tetragonal monostrontium ruthenate [I4/mcm] was studied in DFT (PBE), where its length of lattice vector a equals 5.560 Å, its length of lattice vector c equals 8.045 Å, its ρ equals 6.322 g/cc, its avg. NN distance rNN equals 2.116 Å, its shortest center-to-vertex distance in the O coordination polyhedron equals 2.000 Å and its maximum distance from O to its first-shell neighbors equals 2.011 Å. As measured, SrRuO3 (orthorhombic, Pnma) has a density of 6.484 g/cm³.
barium yttrium tantalate (Ba2YTaO6) [Fm-3m] was studied in DFT (PBE), where its length of lattice vector a equals 8.511 Å, its ρ equals 6.900 g/cc, its avg. NN distance rNN equals 2.234 Å, its shortest center-to-vertex distance in the O coordination polyhedron equals 2.010 Å and its maximum distance from O to its first-shell neighbors equals 2.245 Å. In experiments on it, a = 8.423 Å (powder, X-ray diffraction).
As1 S1 Se2 Tl3 [Cm] (pressure: 8 GPa) was studied in DFT (PBEsol), where its length of lattice vector a equals 6.871 Å, its b lattice parameter equals 9.003 Å, its length of lattice vector c equals 5.742 Å, its ρ equals 9.218 g/cc, its avg. NN distance rNN equals 2.588 Å and its shortest center-to-vertex distance in the Se coordination polyhedron equals 2.403 Å.
Within DFT (PBEsol), In1 N4 Sc2 Y1 [P2/m] (+0.75% biaxial strain parallel to (001)) is found to have a length of lattice vector a of 5.654 Å, a b lattice parameter of 3.294 Å, a length of lattice vector c of 5.668 Å, a ρ of 5.856 g/cc, an avg. NN distance rNN of 2.279 Å and a shortest center-to-vertex distance in the N coordination polyhedron of 2.239 Å.
Fe1 Ni1 Si2 [P2_1] (+1% strain applied along the [100] axis) was studied in DFT (PBE), where its length of lattice vector a equals 4.499 Å, its b lattice parameter equals 4.461 Å, its length of lattice vector c equals 4.450 Å, its ρ equals 6.349 g/cc, its avg. NN distance rNN equals 2.311 Å and its shortest center-to-vertex distance in the Si coordination polyhedron equals 2.289 Å.
rhombohedral perovskite BiAlO3 was studied in PBE+D3(BJ), where its length of lattice vector a equals 5.378 Å, its length of lattice vector c equals 13.27 Å, its ρ equals 8.508 g/cc and its avg. NN distance rNN equals 1.981 Å. Experimentally, it has a = 5.375, c = 13.391 Å (powder) and a density of 8.201 g/cm³ (perovskite, from unit-cell volume).
A sheet of WSe2 (+6% uniaxial strain in its plane, at right angles to a shortest lattice vector) was studied in DFT (PBEsol), where its length of lattice vector a equals 3.201 Å, its b lattice parameter equals 6.229 Å, its avg. NN distance rNN equals 2.534 Å, its vertical height h between the lowest and highest atoms equals 3.719 Å, its shortest center-to-vertex distance in the W coordination polyhedron equals 2.498 Å and its maximum distance from W to its first-shell neighbors equals 2.848 Å.
Within DFT (PBE), Sn2CSiO8 [C2] (+1% biaxial strain in the (100) plane) is found to have a length of lattice vector a of 6.835 Å, a b lattice parameter of 6.869 Å, a length of lattice vector c of 7.394 Å, a ρ of 3.880 g/cc, an avg. NN distance rNN of 1.598 Å and a shortest center-to-vertex distance in the Sn coordination polyhedron of 1.963 Å.
Ge2 Ni1 Pd1 [Pmn2_1] was studied in DFT (PBEsol), where its length of lattice vector a equals 3.510 Å, its b lattice parameter equals 5.539 Å, its length of lattice vector c equals 5.987 Å, its ρ equals 8.854 g/cc, its avg. NN distance rNN equals 2.406 Å and its shortest center-to-vertex distance in the Ni coordination polyhedron equals 2.414 Å.
Within DFT-LDA, NiAs-type molybdenum mononitride [P6_3/mmc] (+2% strain applied along the [1-100] axis) is found to have a length of lattice vector a of 2.859 Å, a length of lattice vector c of 5.587 Å, a ρ of 9.351 g/cc, an avg. NN distance rNN of 2.153 Å, a shortest center-to-vertex distance in the N coordination polyhedron of 2.153 Å and a maximum distance from N to its first-shell neighbors of 2.158 Å. In the lab, unstrained MoN (hexagonal) shows a density of 9.2 g/cm³ (298 K).
Within DFT (r2SCAN), ordered Ge0.5Sn0.5N [R-3m] (pressure: 7.5 GPa) is found to have a length of lattice vector a of 3.249 Å, a length of lattice vector c of 16.26 Å, a ρ of 7.349 g/cc, an avg. NN distance rNN of 2.269 Å, a shortest center-to-vertex distance in the N coordination polyhedron of 2.219 Å and a maximum distance from N to its first-shell neighbors of 2.418 Å.
trisodium orthovanadate (Na3VO4) [I-42m] (+1.6% biaxial strain parallel to (001)) was studied in DFT (PBEsol), where its length of lattice vector a equals 5.079 Å, its length of lattice vector c equals 9.300 Å, its ρ equals 2.546 g/cc, its avg. NN distance rNN equals 1.944 Å, its shortest center-to-vertex distance in the V coordination polyhedron equals 1.723 Å and its maximum distance from V to its first-shell neighbors equals 1.723 Å. As measured, unstrained Na3VO4 (cubic) has a density of 2.722 g/cm³.